{"compound": "rhombohedral Si6HBr", "space_group": "#160", "method": "optB86b-vdW", "volume [A^3/atom]": 20.9}
{"compound": "cubic potassium hexafluoroniobate(V)", "space_group": "#225", "method": "r2SCAN", "calculated minimum direct band gap [eV]": 6.28}
{"compound": "orthorhombic Al6ZnTi2Sc", "space_group": "#65", "method": "r2SCAN", "elastic shear modulus [GPa]": 82, "tensile modulus [GPa]": 196}
{"compound": "orthorhombic SrRb2S2", "space_group": "#72", "method": "HSE06, on r2SCAN's cells", "HSE06 band gap pressure coefficient [meV per GPa]": 170, "HSE06 band gap volume deformation potential [eV]": -2.85}
{"compound": "vacancy-ordered double perovskite rubidium hexachlorostannate(IV)", "method": "r2SCAN", "ΔH_f [eV per atom]": -1.76, "observed": "formation enthalpy -1529 kJ/mol (powder, 298 K, solution calorimetry)"}
{"compound": "hexagonal Sn3Pt3Lu2", "space_group": "#193", "method": "r2SCAN", "total magnetic moment per atom [μB per atom]": 0.00}
{"compound": "monoclinic MnCuLiSe2", "space_group": "#11", "method": "r2SCAN", "maximum local moment m_max [Bohr magnetons]": 4.10, "magnetic polarization J [T]": 0.00, "FM stabilisation energy against the most favourable competing order [meV per magnetic atom]": -186}
{"compound": "rhombohedral CdY2SeS3", "space_group": "#166", "system": "gap: HSE06, wavelength: 589, thickness: 500", "method": "r2SCAN+D4 with independent particles and HSE06's gap, where absorption reaches 1 per μm", "photon energy at which the absorption coefficient reaches 1 μm⁻¹ [eV]": 2.18}
{"compound": "PaPtSi", "space_group": "I41md", "method": "r2SCAN", "crystallographic density D_x [g/cm3]": 12.70, "decomposition energy ΔE_d (compound minus competing phases) [meV per atom]": 22, "cohesive energy (E_coh) [eV per atom]": 6.61, "density of states at the Fermi level [per eV per atom]": 1.02}
{"compound": "triclinic manganese(III) arsenate", "space_group": "#2", "method": "r2SCAN+U", "ΔH_f [eV per atom]": -1.65}
{"compound": "monoclinic MnHg2Rb2S4", "space_group": "#15", "method": "r2SCAN", "maximum local moment m_max [Bohr magnetons]": 4.04, "magnetic polarization J [T]": 0.00, "FM stabilisation energy against the most favourable competing order [meV per magnetic atom]": -214}
{"compound": "triclinic CoMoO6H6", "space_group": "#1", "method": "r2SCAN+U+rVV10", "crystallographic density D_x [g/cm3]": 4.20, "decomposition energy ΔE_d (compound minus competing phases) [meV per atom]": 53}
{"compound": "Ba2CeZrO6", "space_group": "C2/m", "method": "r2SCAN+U", "volume [A^3/atom]": 16.0}
{"compound": "cubic Ru7U4Si6", "space_group": "#229", "method": "PBE", "ΔH_f [eV per atom]": -0.65}
{"compound": "monoclinic C4N2Cl8", "space_group": "#12", "method": "r2SCAN+D4", "crystallographic density D_x [g/cm3]": 1.69, "decomposition energy ΔE_d (compound minus competing phases) [meV per atom]": 283}
{"compound": "Tl2Ti2O7", "space_group": "C2", "method": "HSE06", "calculated E_g [eV]": 3.33}
{"compound": "tetragonal AuKS2", "space_group": "#127", "method": "r2SCAN+rVV10", "volume [A^3/atom]": 24.0}
{"compound": "orthorhombic Mn6Rb5F17", "space_group": "#71", "method": "r2SCAN+U", "volume [A^3/atom]": 16.1}
{"compound": "Y5Ir2", "space_group": "C2/c", "method": "r2SCAN", "ΔH_f [eV per atom]": -0.69}
{"compound": "orthorhombic Mn3Ba4O10", "space_group": "#64", "method": "a study of an altermagnet's splitting in HSE06 (with r2SCAN's k-mesh correction)", "remark": "from a coarse k-mesh", "average altermagnetic spin splitting (HSE06) [eV]": 0.006}
{"compound": "rhombohedral TlNaSe2", "space_group": "#166", "method": "HSE06", "calculated minimum direct band gap [eV]": 0.91}
{"compound": "tetragonal Zn2Mg7Y7La4", "space_group": "#99", "method": "r2SCAN", "crystallographic density D_x [g/cm3]": 4.35, "cohesive energy (E_coh) [eV per atom]": 3.12}
{"compound": "trigonal Bi2SrO6", "space_group": "#162", "method": "r2SCAN", "crystallographic density D_x [g/cm3]": 6.92, "decomposition energy ΔE_d (compound minus competing phases) [meV per atom]": 21, "cohesive energy (E_coh) [eV per atom]": 4.09}
{"compound": "orthorhombic AuLi3O2", "space_group": "#72", "method": "HSE06", "calculated E_g [eV]": 1.97}